At the HSE06@PBE level, zinc-blende ZnSe (F-43m) shows a calculated minimum direct band gap of 2.392 eV. Experimentally, ZnSe (F-43m) has a band gap of 2.67 eV (300 K, direct).
According to HSE06 hybrid DFT, CaCd2P2 (P-3m1) has a calculated minimum direct band gap of 1.809 eV. When it is measured, the band gap is 1.58 eV (powder, photoluminescence).
According to HSE06 hybrid DFT, ScInN2 (P3m1) (-3% biaxial strain in the (0001) plane) has a calculated minimum direct band gap of 2.558 eV.
At the MS2 level, Be2C (Fm-3m) shows a calculated minimum direct band gap of 4.674 eV.
According to GFN1-xTB (tight binding), zinc-blende Si0.5Ge0.5 has a calculated minimum direct band gap of 1.856 eV.
According to AM05, CaMg2As2 (P-3m1, no. 164) (at 2 GPa) has a calculated minimum direct band gap of 1.741 eV.
According to DFT-LDA, ordered Si0.5Ge0.25Sn0.25 (P-4m2, no. 115) (+1% biaxial strain in the (001) plane) (remark: doubtful: the gap is so narrow that the bands may be crossed or inverted) has a calculated minimum direct band gap of 0.154 eV.
At the DFT (PBEsol) level, Ga2AlAs3 (I-4m2, no. 119) shows a calculated minimum direct band gap of 0.819 eV.
According to HSE06@PBE, CaZn2P2 (P-3m1) (-2% uniaxial strain along [0001]) has a calculated minimum direct band gap of 1.706 eV.
At the DFT (PBEsol) level, InAl2BN4 (P-42m, no. 111) shows a calculated minimum direct band gap of 1.971 eV.
According to RPBE, B2AsSb (R3m, no. 160) (+1.5% uniaxial strain along [0001], other dimensions held) has a calculated minimum direct band gap of 1.196 eV.
At the DFT (PBEsol) level, cubic ZnS (at 6 GPa) shows a calculated minimum direct band gap of 2.378 eV. Experiment gives ZnS (sphalerite, F-43m) at ambient pressure a band gap of 3.7 eV (0 K).